First-principles data

Formula	Space group	Case	Theory	Remark	Result	experiment
AlGaZn2La	Imm2	-	AM05	-	DOS within ~0.2 eV of EF 0.292 states/eV per atom	-
CsLaAs	Imm2	-	GGA-PBEsol	-	DOS within ~0.2 eV of EF 0.801 states/eV per atom	-
PbMg4	P-3m1	-	r2SCAN meta-GGA	-	DOS within ~0.2 eV of EF 0.345 states/eV per atom	-
PtCo3Ir	R3m	-	mBEEF	-	DOS within ~0.2 eV of EF 0.973 states/eV per atom; spin polarization P close to the Fermi level -45.71 %; largest local magnetic moment (spin contribution) 2.009 μ_B	-
Pt5Mo3	P4/mmm	-	DFT-LDA	-	DOS within ~0.2 eV of EF 0.719 states/eV per atom	-
Ga2Ag2ScSr	P-3m1	-	GGA-PBEsol	-	DOS within ~0.2 eV of EF 0.501 states/eV per atom; GH 35.84 GPa; polycrystalline Young's modulus (Hill) 90.46 GPa; C11 152.5 GPa; C12 56.07 GPa; C13 23.70 GPa	-
CrTi6Sb2	Amm2	-2% uniaxial strain along [001]	GGA-PBEsol	-	DOS within ~0.2 eV of EF 1.019 states/eV per atom; ΔE vs. the undeformed cell 1.600 meV/atom; uniaxial normal stress (compression negative) -2.013 GPa	-
2H-NbS2	-	-	rev-vdW-DF2	-	DOS within ~0.2 eV of EF 0.917 states/eV per atom	-
AuCu2Li	I-4m2	+0.8% biaxial strain in the (110) plane	GGA-PBEsol	-	DOS within ~0.2 eV of EF 0.262 states/eV per atom; avg. Fermi velocity vF 9.778 10⁵ m/s; ΔE vs. the undeformed cell 1.015 meV/atom; mean biaxial stress (tension positive) 1.645 GPa	-
Hf3Y4	I4/mmm	+1% biaxial strain in the (001) plane	optB88-vdW	doubtful: the average over energy may be far from the value at the Fermi level itself, and can even change the other way	DOS within ~0.2 eV of EF 1.675 states/eV per atom	-
Mn2SeTe	Pmmn	+2% biaxial strain in the (001) plane	r2SCAN meta-GGA	not the ground state	DOS within ~0.2 eV of EF 0.110 states/eV per atom; spin polarization P close to the Fermi level 61.73 %; largest local magnetic moment (spin contribution) 4.520 μ_B; ΔE vs. the undeformed cell 6.088 meV/atom; mean biaxial stress (tension positive) 2.169 GPa	-
AlHf7N2	Fm-3m	-	WC	-	DOS within ~0.2 eV of EF 0.842 states/eV per atom	-
GaFe6Ta	P4/mmm	-3% uniaxial strain along [001]	r2SCAN meta-GGA	-	DOS within ~0.2 eV of EF 0.435 states/eV per atom; spin polarization P close to the Fermi level -57.89 %; largest local magnetic moment (spin contribution) 2.323 μ_B	-
MoTa2Se4Te2	P3m1	+1.5% biaxial strain in the (0001) plane	MVS	-	DOS within ~0.2 eV of EF 0.631 states/eV per atom	-
Mn2BaAs2	I4/mmm	-	GGA-PBEsol	-	DOS within ~0.2 eV of EF 0.215 states/eV per atom; largest local magnetic moment (spin contribution) 3.204 μ_B	ordered moment = 3.88 μB (for Mn, at 10 K, by neutron diffraction, on a powder)
Ni6CrSi	P4/mmm	-	AM05	-	DOS within ~0.2 eV of EF 0.952 states/eV per atom; spin polarization P close to the Fermi level 62.80 %; largest local magnetic moment (spin contribution) 1.664 μ_B	-
Lu2GeO2	I4/mmm	-	rSCAN	-	DOS within ~0.2 eV of EF 0.327 states/eV per atom	-
MoW5	P4/mmm	-	GGA-PBEsol	-	DOS within ~0.2 eV of EF 0.496 states/eV per atom	-
Sc4AsSe3	Cmmm	-	r2SCAN meta-GGA	-	DOS within ~0.2 eV of EF 0.488 states/eV per atom	-
NbS	P-6m2	+1.5% uniaxial strain along [1-100], other dimensions held	rev-vdW-DF2	-	DOS within ~0.2 eV of EF 0.644 states/eV per atom; avg. Fermi velocity vF 5.423 10⁵ m/s; ΔE vs. the undeformed cell 2.916 meV/atom; uniaxial normal stress (compression negative) 4.113 GPa	-
NiRhCo4	P-6m2	-	r²SCAN+rVV10	-	DOS within ~0.2 eV of EF 0.675 states/eV per atom; spin polarization P close to the Fermi level -54.67 %; GH 107.1 GPa; polycrystalline Young's modulus (Hill) 279.5 GPa; C11 390.2 GPa; C12 195.9 GPa	-
CuMo2Al3	P4/mmm	-	TASK	-	DOS within ~0.2 eV of EF 0.442 states/eV per atom	-
Ag8Au	I4/mmm	+1.5% biaxial strain in the (001) plane	GGA-PBEsol	-	DOS within ~0.2 eV of EF 0.257 states/eV per atom; ΔE vs. the undeformed cell 2.109 meV/atom; mean biaxial stress (tension positive) 1.366 GPa	-
TiMo2SiN2	P4mm	-	r2SCAN meta-GGA	-	DOS within ~0.2 eV of EF 0.840 states/eV per atom	-
ReMo2SSe5	Cm	at 8 GPa	rev-vdW-DF2	-	DOS within ~0.2 eV of EF 0.381 states/eV per atom	-
NiZrGe4	P4/mmm	+1% biaxial strain in the (001) plane	AM05	-	DOS within ~0.2 eV of EF 0.455 states/eV per atom	-
Pt2Ag5	I4/mmm	-	DFT-LDA	-	DOS within ~0.2 eV of EF 0.642 states/eV per atom	-
LaAuAl	C2/m	-	GGA-PBEsol	-	DOS within ~0.2 eV of EF 0.586 states/eV per atom; GH 20.31 GPa; polycrystalline Young's modulus (Hill) 54.25 GPa; Poisson's ratio νH in the Hill approximation 0.335; aggregate compressional wave velocity VP 3.150 km/s; shear sound speed (polycrystalline) 1.568 km/s	-
IrPtNi2Al4	I4mm	+1.5% uniaxial strain along [110]	r2SCAN meta-GGA	-	DOS within ~0.2 eV of EF 0.444 states/eV per atom; ΔE vs. the undeformed cell 0.701 meV/atom; uniaxial normal stress (compression negative) 0.992 GPa	-
Mo3CAs	Cmcm	+1.5% biaxial strain in the (001) plane	rev-vdW-DF2	-	DOS within ~0.2 eV of EF 0.794 states/eV per atom	-
Sc2LaMg3	P4/mmm	-	HSE06 hybrid DFT	-	DOS within ~0.2 eV of EF 0.764 states/eV per atom	-
Cu4AuU	F-43m	+0.8% uniaxial strain along [001]	r2SCAN meta-GGA	not the ground state	DOS within ~0.2 eV of EF 1.052 states/eV per atom; spin polarization P close to the Fermi level 53.34 %; largest local magnetic moment (spin contribution) 2.241 μ_B	-